formula; space group; functional; remark; result; experiment
BaIn2Te4; I422; HSEsol; -; calculated bandgap 1.51 eV; -
Au2Pb; Fd-3m; DFT (r2SCAN); -; V/N 21.7 A^3/atom; volume = 20.75 Å³/atom (diffraction)
Na2PbTiO4; Cm; DFT (r2SCAN); -; enthalpy of formation -2.26 eV/atom; -
Ba2Pb; Pnma; DFT (PBE); -; enthalpy of formation -0.56 eV/atom; formation enthalpy = -201 kJ/mol
Ga3NiSc3Si2; P-62m; DFT (r2SCAN); -; magnetic moment 0.00 Bohr magnetons per atom; -
calcium diboride (CaB2); P6/mmm; DFT (PBE); -; bulk modulus B0 121 GPa; -
Cl3GeH4Sb; P1; r2SCAN+D4; -; magnetic moment 0.00 Bohr magnetons per atom; -
MnN2Sr; P2_1; DFT (r2SCAN); -; calculated bandgap 0.00 eV; -
OsP3; P-1; hybrid DFT (HSE06); -; calculated smallest valence-to-conduction band separation at the same k-point 2.00 eV; -
TlLuSCl2; Pnma; r2SCAN+rVV10; -; V/N 26.0 A^3/atom; -
PtRhTa; Ama2; DFT (r2SCAN); -; magnetic moment 0.00 Bohr magnetons per atom; -
Hf3STe4; P-3m1; r2SCAN+rVV10; -; magnetic moment 0.00 Bohr magnetons per atom; -
B2Co2Er; I4/mmm; DFT (PBE); 4f moments left out; magnetic moment 0.00 Bohr magnetons per atom; -
BrI2Zr; Amm2; hybrid DFT (HSE06); -; calculated bandgap 1.11 eV; -
Ba2CuO6Sb; Fm-3m; hybrid DFT (HSE06); -; calculated bandgap 0.76 eV; -
cesium trifluoride (CsF3); R-3m; PBE0; -; V/N 20.5 A^3/atom; -